Computed values

At the BEEF-vdW level, InZnPtTi (space group F$\bar{4}$3m) (remark: without LO-TO splitting) shows a maximum zone-center phonon frequency (no LO-TO splitting) of 172 cm^-1.
According to HISS, blue gold (In$_2$Au) (+1.6% uniaxial strain along [111]) (remark: without LO-TO splitting) has a maximum zone-center phonon frequency (no LO-TO splitting) of 122 cm^-1.
According to PBEsol, barium silicide (space group P6/mmm) (-2% biaxial strain in the (11-20) plane) (remark: without LO-TO splitting) has a maximum zone-center phonon frequency (no LO-TO splitting) of 443 cm^-1. In experiments on BaSi2 (orthorhombic, Pnma), the highest zone-centre phonon is 486 cm⁻¹ (film, Raman microscopy).
At the HSE06 level, Zn$_2$PbTe$_3$ (space group Imm2) shows a lowest ω$_{opt}$(Γ) (< 0 if imaginary) of 28.18 cm^-1.
At the HSE06 level, PbPtO4 (space group I41md) shows a lowest ω$_{opt}$(Γ) (< 0 if imaginary) of 29.62 cm^-1.
At the PBEsol level, TaLi$_3$S$_4$ (space group P$\bar{4}$3m) (remark: doubtful) shows an electron band mass of 1.36 m0.
According to HSE06, YCuMnGe2 (space group I-4m2) (remark: doubtful) has a V/N of 18.0 Å3/atom.
At the PBEsol level, B3 magnesium telluride shows a ⟨ε$_∞$⟩ of 5.583, a directionally averaged long-wavelength refractive index of 2.363 and an optical anisotropy Δn (n$_e$ − n$_o$) of 0.000.
At the PBEsol level, marcasite iron ditelluride (at 4.5 GPa) shows a B$_0$ of 132 GPa.
According to r2SCAN, Cu$_2$BaO$_4$ (space group I4$_1$/a) (remark: doubtful) has a hole conductivity effective mass (directional harmonic mean) of 4.404 m0.
At the PBEsol level, Ba2MgReO6 (space group Fm-3m) shows an electronic density of states near the Fermi level (within about 0.2 eV) of 0.479 states/eV per atom, a spin polarization ratio near the Fermi energy of 36.79 % and a largest single-site spin moment (m$_{max}$) of 0.409 μB.
At the r2SCAN level, Al3Ga5Si4O20 (space group P1) shows a calculated density of 3.963 g/cm^3, a mean nearest-neighbor separation of 1.712 angstrom, an a-axis lattice constant of 5.667 angstrom, a b-axis lattice constant of 7.928 angstrom, a unit cell dimension c of 8.038 angstrom and an average distance between Al and its 5 nearest neighbours of 1.884 angstrom.
According to r2SCAN, AlSiCN (space group P3m1) (+3% biaxial strain in the (11-20) plane) has a computed electronic band gap of 3.44 eV.
According to rVV10, SnKS$_3$ (space group P$\bar{1}$) (remark: doubtful: it includes the strain energy of another functional's geometry) has a formation energy per atom of -0.78 eV atom⁻¹.
At the r2SCAN level, Cd3Zn3S2Te4 (space group P3m1) (+2.25% shear strain between [1-100] and [0001]) (remark: without LO-TO splitting) shows a maximum zone-center phonon frequency (no LO-TO splitting) of 313 cm^-1.
At the r2SCAN+SOC level, CuHg$_3$ (space group I4/mmm) shows a V/N of 19.6 Å3/atom.
At the r2SCAN level, Ni$_2$In$_3$ (space group Immm) shows a formation energy per atom of 0.04 eV atom⁻¹. In experiments on Ni2In3 (P-3m1), the formation enthalpy is -104 kJ/mol (at 298 K).
According to PBEsol+D3(BJ), orthorhombic copper metagermanate (-1.5% uniaxial strain along [010], other dimensions held) (remark: not the ground state) has a magnetic moment per atom of 0.13 μB/atom.
At the PET-MAD-S 1.6 (machine-learned potential) level, Sr2NH (space group P-3m1) (remark: without LO-TO splitting) shows a maximum zone-center phonon frequency (no LO-TO splitting) of 666 cm^-1.
According to PBEsol, Ga$_3$PdBa (space group I4mm) has a formation energy per atom of -0.59 eV atom⁻¹.
At the MS2 level, IrTiSi$_2$ (space group Pmc2$_1$) shows an electronic density of states near the Fermi level (within about 0.2 eV) of 0.577 states/eV per atom.
According to HSE06, Ga$_2$SrBa$_2$ (space group P$\bar{3}$m1) has a B$_0$ of 17 GPa.
According to DD-r2SCANH, indium orthoniobate (space group Pnc2) (-2.4% biaxial strain in the (001) plane) has a computed electronic band gap of 5.76 eV.
According to PBEsol+DMFT, Al$_3$Zn$_3$Cu$_3$NiCo$_2$ (space group Cmm2) has a largest lasting magnetic moment of any d shell in the paramagnetic regime of 0.353 μB, a largest instantaneous d-electron local moment of 1.332 μB and a mass enhancement factor of 1.477.